{"formula": "orthorhombic H3PO3", "sg": "#33", "xc": "r2SCAN+rVV10", "volume [Å3/atom]": 9.9}
{"formula": "monoclinic Y4SbTe2Se", "sg": "#10", "xc": "r2SCAN+rVV10", "volume [Å3/atom]": 27.8}
{"formula": "tetragonal YIr4Sn6", "sg": "#121", "xc": "r²SCAN", "volume [Å3/atom]": 21.5}
{"formula": "orthorhombic Y4PtS3", "sg": "#65", "xc": "r²SCAN", "volume [Å3/atom]": 22.2}
{"formula": "Mg2Pd6BAs", "sg": "P-1", "xc": "r²SCAN", "volume [Å3/atom]": 15.6}
{"formula": "Ce2Pt8P", "sg": "Amm2", "xc": "r²SCAN", "volume [Å3/atom]": 18.4}
{"formula": "monoclinic Li3In2(PO4)3", "xc": "r²SCAN", "volume [Å3/atom]": 11.7}
{"formula": "orthorhombic AgIn3Sn2", "sg": "#65", "xc": "r²SCAN", "volume [Å3/atom]": 25.3}
{"formula": "tetragonal RhPt3Zn4", "sg": "#123", "xc": "r²SCAN", "volume [Å3/atom]": 13.8}
{"formula": "monoclinic CsEuP4O12", "sg": "#14", "xc": "r²SCAN", "volume [Å3/atom]": 14.0, "measured": "volume = 13.85 Å³/atom (293 K, diffraction)"}
{"formula": "Tl3Sm2ErSe6", "sg": "C2/m", "xc": "r2SCAN+rVV10", "volume [Å3/atom]": 29.0}
{"formula": "cubic SrMgRh4", "sg": "#216", "xc": "r²SCAN", "volume [Å3/atom]": 17.5}
{"formula": "monoclinic Ca3Ru2Ge4", "sg": "#12", "xc": "r²SCAN", "volume [Å3/atom]": 20.7}
{"formula": "monoclinic C14H14IMnO6", "sg": "#4", "xc": "r2SCAN+rVV10", "volume [Å3/atom]": 10.7}
{"formula": "V2Pd8Si", "sg": "Immm", "xc": "r²SCAN", "volume [Å3/atom]": 14.8}
{"formula": "LiAc2TaS6", "sg": "R-3", "xc": "r²SCAN", "volume [Å3/atom]": 22.5}
{"formula": "hexagonal YPdP", "sg": "#194", "xc": "r²SCAN", "volume [Å3/atom]": 18.8}
{"formula": "C16H24Cl4N2Pd", "sg": "C2", "xc": "r2SCAN+rVV10", "volume [Å3/atom]": 10.6, "measured": "volume = 11.40 Å³/atom (296 K, diffraction)"}
{"formula": "BaCoNpO5", "sg": "C2/c", "xc": "r2SCAN+U", "volume [Å3/atom]": 16.2}
{"formula": "cubic KLi4Ag3Cl12", "sg": "#204", "xc": "r²SCAN", "volume [Å3/atom]": 21.3}
{"formula": "monoclinic Lu2GeO5", "sg": "#15", "xc": "r²SCAN", "volume [Å3/atom]": 13.5}
{"formula": "monoclinic Nb12O29(SeO4)", "sg": "#5", "xc": "r²SCAN", "volume [Å3/atom]": 13.7}
{"formula": "Cs2TlRuF6", "sg": "Fm-3m", "xc": "r²SCAN", "volume [Å3/atom]": 20.0}
{"formula": "tetragonal K2PbSnTe4", "sg": "#121", "xc": "r2SCAN+rVV10", "volume [Å3/atom]": 35.4}